CSiSn [P3m1] / DFT-PBE / volume 19.0 Å³ per atom
rock-salt ScS [Fm-3m], +2% biaxial strain in the (001) plane / DFT-PBEsol / density of states within about 0.2 eV of the Fermi level 0.533 states/eV per atom / mean Fermi velocity 7.149 10⁵ m/s / energy relative to the unstrained cell 10.82 meV/atom / mean in-plane stress, positive in tension 5.052 GPa
α-O$_{4}$Sr$_{2}$V [I4/mmm], +1.5% (110) biaxial strain, out-of-plane dimension fixed / DFT-r2SCAN / calculated band gap 0.00 eV; vs experiment: O4Sr2V (I4/mmm): band gap = 0.2 eV (film, optical conductivity)
LaYAl2O6 [Imm2] / DFT (LDA) / volume 10.2 Å³ per atom